DFT results

| compound | space group | system | functional | atomic volume [A^3/atom] | experiment |
|---|---|---|---|---|---|
| hexagonal Ag$_{4}$CuAl$_{5}$ | P-6m2 | - | vdW-DF-C09 | 16 | - |
| orthorhombic LaYGaSn | Amm2 | - | TM | 27 | - |
| trigonal VSi$_{2}$C$_{3}$ | P3m1 | - | MS1 | 11 | - |
| α-Sn | Fd-3m | - | r2SCAN | 35 | volume 34.19 Å³/atom (diffraction) |
| tetragonal MgCdZn$_{2}$Te$_{4}$ | P-42m | - | PBEsol | 31 | - |
| PbHf₂N | No. 194 | - | PBEsol | 17 | - |
| trigonal Si$_{5}$C | P3m1 | - | HSEsol | 16 | - |
| PdSi2P3 | Imm2 | - | PBEsol | 18 | - |
| Ta2MnRu | Fm-3m | - | r2SCAN | 15 | - |
| K2TlTaSe4 | I-42m | -1.2% biaxial strain in the (001) plane | r2SCAN | 32 | - |
| reidite-type HfSiO$_{4}$ | - | under biaxial strain of +1.2% in the (110) plane | MACE-MPA-0 (machine-learned potential) | 10 | unstrained HfSiO4 (I41/amd): volume 10.73 Å³/atom (diffraction) |
| rocksalt MgSe | - | - | PET-OMAD-S+D3(BJ) (machine-learned potential) | 19 | - |